Computed values

MgZnC2N4 [R-3m, rhombohedral], SL with (m, n) = (1, 1)
functional: mBJ
computed band gap: 4.2 eV

CrB-type SrSi
functional: MACE-MPA-0 (machine-learned potential)
volume: 27 Å³ per atom
experimental value: volume 27.64 Å³/atom (diffraction)

Y3Sb2Te [P-3m1, trigonal]
functional: r2SCAN meta-GGA
volume: 30 Å³ per atom

TiFeCoGa [F-43m, cubic], fixed TiFeCoAl cell
functional: r2SCAN meta-GGA
net magnetic moment: 0.0 μB per atom

Sr4SbBiO [I4mm, tetragonal]
functional: r2SCAN meta-GGA
formation energy: -1.8 eV per atom

MgO [P42/mnm]
functional: r2SCAN meta-GGA
elastic constant C33: 223.9 GPa
elastic constant C44: 49.19 GPa
Poisson's ratio (Hill average): 0.346
experimental value: MgO (cubic, Fm-3m): Poisson's ratio 0.175 (293 K, polycrystal average from single-crystal data)

WNi8 [I4/mmm, tetragonal]
functional: r2SCAN meta-GGA
density of states within about 0.2 eV of the Fermi level: 1.180 states/eV per atom

Sr2PbO4 [P21/m], at 4 GPa
functional: rev-vdW-DF2
computed smallest direct gap: 1.612 eV
experimental value: Sr2PbO4 (Pbam): optical gap 1.75 eV (roughly, at room temperature, by diffuse reflectance, on a powder)